First-principles data

compound; space group; case; functional; remark; highest zone-center phonon frequency [cm⁻¹]; experiment
Ag2AlBO4; I-4, no. 82; -; SevenNet-0 (machine-learned potential); without LO-TO splitting; 862; -
ordered ZnSe0.8Te0.2; I-4m2, no. 119; (100) biaxial strain, ε = +1%; PET-OMAD-S+D3(BJ) (machine-learned potential); without LO-TO splitting; 237; -
ZnTe; P6422, no. 181; (11-20) biaxial strain, ε = -2.4%; SevenNet-0+D3(BJ) (machine-learned potential); without LO-TO splitting; 193; unstrained ZnTe (F-43m): highest zone-centre phonon = 176.8 cm⁻¹ (inelastic neutron scattering at room temperature)
In2TlAl2Sb5; Imm2, no. 44; under 1.5 GPa; PBEsol; without LO-TO splitting; 316; -